Simulation summary

When PbSe (Fm-3m) is measured, the shear modulus is 25.3 GPa (300 K, ultrasonic pulse-echo), the Young's modulus is 65.2 GPa (300 K, ultrasonic pulse-echo), the Poisson's ratio is 0.29 (300 K, from measured sound speeds, ultrasonic pulse-echo), the C11 is 117.8 GPa (cubic, single crystal, 298 K) and the C12 is 19 GPa (300 K). When rock-salt lead selenide in Fm3̄m, no. 225 is calculated with DFT (PBEsol), the G_iso is 30.0 GPa, the effective isotropic Young modulus Y is 75.8 GPa, the orientation-averaged Poisson's ratio is 0.265, the elastic stiffness coefficient c11 is 139 GPa, the elastic stiffness coefficient c12 is 11.4 GPa and the elastic stiffness coefficient c13 is 11.4 GPa.
When CdBiO₂Cl in P2₁/m, no. 11 (cell and ions relaxed in r2SCAN+rVV10) is calculated with PBE0, the calculated E_g^dir is 4.99 eV.
Experimentally, Re2O7 (P212121) has a formation enthalpy of -1245 kJ/mol (298 K). When rhenium heptoxide in P2₁2₁2₁, no. 19 is calculated with BLYP (remark: it relaxed far from the starting structure), the formation energy is -1.72 eV per atom.
In the lab, LiInS2 (Pna21) shows a = 6.887, b = 8.05, c = 6.474 Å (diffraction, on the paper's own axes). We ran DFT (r2SCAN) on β-NaFeO2-type lithium thioindate and found that its unit-cell parameter a is 6.934 Å, its b is 8.095 Å and its lattice constant c is 6.527 Å.